Computed values

Compound, Symmetry, Case, Method, Remark, Result, lab value
(100) Cu3Sn surface, Pmmn, d_slab = 6.5 Å, LDA, -, DOS within ~0.2 eV of EF 0.434 states/eV per atom, -
(10-10) ordered Hg0.5Zn0.5Se surface, P63mc, d_slab = 3.6 Å, r²SCAN+D3(BJ), -, E_vac − E_VBM 5.5 eV, -
ordered Cs0.25K0.75I0.5Br0.5, I4/mmm, -, GGA-PBE, -, electron effective mass 0.38 m_e, -
α-quartz GeO2, P3221, -, GGA-PBEsol, -, mean atomic volume 14 Å³/atom, volume 13.53 Å³/atom (diffraction)
LaIrP, I41md, "(110) surface, 4.4 Å film", r²SCAN, -, vacuum work function 2.8 eV, -
chalcopyrite CuGaS2, I-42d, "(110) surface, 7.5 Å film", GGA-PBE, doubtful: it includes the strain energy of another functional's geometry, surface energy per unit area 0.4 J m⁻², -
Ba4Sn2TiRuO12, I4/mmm, -, GGA-PBE, -, net spin moment 0.1 μB per atom, -
Li4NCl, R-3m, "(11-20) surface, 7.2 Å film", LDA, -, E_vac − E_VBM 3.7 eV, -
GeBiSbTe4, P21/m, "free-standing 2D crystal, 1L", HSE06@PBE, -, calculated E_gap 1.2 eV, "bulk GeBiSbTe4 (trigonal, R-3m): band gap 0.2 eV"
(100) YTaGa6 surface, I4mm, d_slab = 4.0 Å, r²SCAN, "doubtful: the cells may differ in a second way, such as a distortion that only some of them made, so their differences needn't come from the stated change", DOS within ~0.2 eV of EF 0.517 states/eV per atom, -
SnSi2Ge3, I-4m2, -, GLLB-SC, -, hole eff. mass (directional harmonic avg.) 0.073 m_e, -
BiSb3Se2Te4, Cm, "neutral Sb on the Se site (6-fold site), periodic cell with 30 atoms", r²SCAN+D3(BJ), "doubtful: the moment doesn't fit the electron count, so bands are partly filled on this k-mesh", total spin magnetic moment of the cell 0.508 μB; largest atomic spin magnetic moment 0.051 μB, -
(10-10) TiPdGe surface, P-62m, d_slab = 3.8 Å, GGA-PBE, -, DOS within ~0.2 eV of EF 1.270 states/eV per atom, -
(110) Li2AgAl surface, F-43m, d_slab = 4.4 Å, GGA-PBE, -, vacuum work function 3.3 eV, -
(11-20) ordered Cd0.5Zn0.5Se surface, R3m, d_slab = 8.3 Å, PBEsol+D3(BJ), -, surface energy per unit area 0.6 J m⁻², -
TaNb2VO8, C222, -, GGA-PBEsol, -, ΔEf -2.6 eV per atom, -